First-principles data

Task: estimate the first-order quasi-harmonic phonons in HSE06 (with r²SCAN's k-mesh correction) result for calcium scandate in Pnma.
Answer: quasi-harmonic atomic volume at room temperature (HSE06) 11.89 A^3/atom and degree of cancellation of the positive part of the thermal expansion by negative-γ phonon modes at room temperature with the HSE06 hybrid functional 0.00 %
As measured, it has a volume of 12.20 Å³/atom (diffraction).

Task: estimate the r²SCAN, with independent particles result for BaGdPd2P2 in P6_3/mmc.
Answer: 193 nm k value of the film 1.50, index of refraction of the film at 193 nm 1.68 and layer thickness d (OD = 3, λ = 193 nm) 72 nm

Task: estimate the rev-vdW-DF2 result for Rh7Pt2 in P-31m.
Answer: theoretical E_gap 0.0 eV

Task: estimate the perturbation theory (r²SCAN) result for TaRhSn in F-43m.
Answer: high-frequency dielectric constant used as input to AMSET 18.3